Simulation summary

GGA-PBEsol predicts that GdNi5 (space group P6/mmm) has a formation energy of -0.31 eV per atom. As measured, it has a formation enthalpy of -0.285 eV/atom (powder, direct synthesis calorimetry). mBJ gives S on the N site (SN) (site 4 of 4) in α-Si3N4 (1 out of 16) a net spin moment of the cell of 1 μB and a largest spin moment on one atom of 0.073 μB. GGA-PBEsol predicts that α-CV2(0 1 0) (slab thickness = 5.7 Å) has a surface energy of 3.72 J/m². SevenNet-l3i5 (machine-learned potential) gives a neutral S-on-W antisite in WTaS3Se (space group P3m1) (24-atom cell, from the pure elements) (remark: doubtful: it includes the strain energy of another functional's geometry) a formation energy of 5.43 eV.